## Sr(NO3)2 (space group Pa-3, #205)
r²SCANh results
theoretical band-gap energy: 5.51 eV

## Tl2SnS3 (space group C2/m), on the r2SCAN+rVV10 structure
HSE06 results
theoretical band-gap energy: 1.40 eV
measured: band gap = 1.44 eV (monoclinic)

## RbCuZrS3 (space group Cmcm, #63)
rVV10 results
theoretical band-gap energy: 0.66 eV
measured: band gap = 1.44 eV (diffuse reflectance)

## ilmenite (FeTiO3)
HSE06+D3 results
remark: D3 may have made this false
theoretical band-gap energy: 2.26 eV

## CsB3O5 (space group P212121, #19), based on the r2SCAN crystal structure
CAM-B3LYP results
theoretical band-gap energy: 10.29 eV
measured: optical gap = 7.42 eV (absorption edge)

## Ag2Nb(S2)(P2S6) (space group Pnma, #62)
r²SCAN0 results
theoretical band-gap energy: 3.62 eV

## chalcopyrite ZnSnSb2
HSE06 results
theoretical band-gap energy: 0.49 eV
measured: band gap = 0.4 eV

## A15 V3Ge (space group Pm-3n, #223)
GGA-PBE results
theoretical band-gap energy: 0.00 eV
measured: band gap = 0 eV (a metal, no gap)